r2SCAN+rVV10 run on SnTe (space group R3m) finished: volume per atom = 32 Å^3/atom [lab value: SnTe (Fm-3m): volume 31.11 Å³/atom (diffraction)]
r2SCAN+rVV10 run on Lu5Pd2Bi (space group I4/mcm, no. 140) finished: compression modulus = 77 GPa
r2SCAN run on Zr2Ta3Ge4 (space group P21/c, no. 14), (11-3) facet finished: work function = 3.7 eV
r2SCAN+rVV10 run on tetraarsenic trisulfide (space group R-3m, no. 166), (0001) facet finished: specific surface energy = 0.2 J/m2
r2SCAN with the RPA's correction run on Sc2GeSe (space group R-3m), neutral Se vacancy finished: RPA-corrected E_f(V_Se) = 4.59 eV
r2SCAN+U run on YMoF6 (space group R-3, no. 148) finished: total magnetic moment per atom = 0.0 μ_B/atom
r2SCAN+U run on Sr8CaCu7F32 (space group Immm, no. 71) (remark: the magnetic order is undecided) finished: largest local moment = 0.80 μ_B, net magnetization = 0.02 T, lowest energy among non-FM spin configurations, referenced to FM = 0.0 meV per magnetic atom
r2SCAN+rVV10 run on LiCu2PSe4 (space group I-42m, no. 121) finished: volume per atom = 21 Å^3/atom